DFT results

SnSrCa2F8 (P4mm); HSE06@PBE; calculated min. direct gap 4.839 eV
Li3SrAlTe4 (P-43m), +1% biaxial strain in the (001) plane; HSEsol; calculated min. direct gap 2.080 eV
Sc2Se2Te, sheet, +3.6% biaxial strain in its plane; PBEsol; calculated min. direct gap 1.467 eV
cubic GeTe (Fm-3m); PBE0 (remark: doubtful: the step to a band edge, which was taken from another method's bands, may not hold here); calculated min. direct gap 0.780 eV
ordered KCl0.5Br0.5 (R-3m), with the lattice vectors of Tl2ClBr; HSE06@PBE; calculated min. direct gap 5.727 eV
ordered In0.25Ga0.75Te (P3m1), under uniaxial strain of -2% in the [1-100] direction; PBE0@PBE; calculated min. direct gap 1.641 eV
cubic perovskite ZrBaO3; PBE; calculated min. direct gap 3.404 eV; vs experiment: smallest direct gap = 4.89 eV (cubic perovskite, UV-visible transmittance)
chalcopyrite MgSiN2, under uniaxial strain of -0.8% in the [001] direction; HSE06; calculated min. direct gap 4.928 eV; vs experiment: MgSiN2 (Pna21): smallest direct gap = 6.35 eV (film, optical transmittance)
HAlO2 (Pmn2_1); r²SCAN+D3(BJ); calculated min. direct gap 6.865 eV
SiO2 (P6_222), under uniaxial strain of -2% in the [11-20] direction; PBE; calculated min. direct gap 5.692 eV; vs experiment: unstrained SiO2 (P42/mnm): optical gap = 8.75 eV (single crystal, 290 K, optical absorption threshold)
GeAs2S2Te2 (Cm); HSE06; calculated min. direct gap 0.559 eV
ordered Ge0.75Si0.25 (P-6m2), under uniaxial strain of -1.5% in the [0001] direction; GFN1-xTB (tight binding); calculated min. direct gap 0.574 eV
baddeleyite-type HfO2; r²SCAN; calculated min. direct gap 4.667 eV; vs experiment: smallest direct gap = 5.61 eV (monoclinic, powder, 300 K, diffuse reflectance)
In2SbI (P6_3mc); HSE06; calculated min. direct gap 1.195 eV
PtSnS4 (P3m1); HSE06@PBE (remark: doubtful: the k-points may have missed a band edge, or a crossing of bands); calculated min. direct gap 2.110 eV
InGa2BN4 (Cm), at 20 GPa; PBEsol; calculated min. direct gap 1.283 eV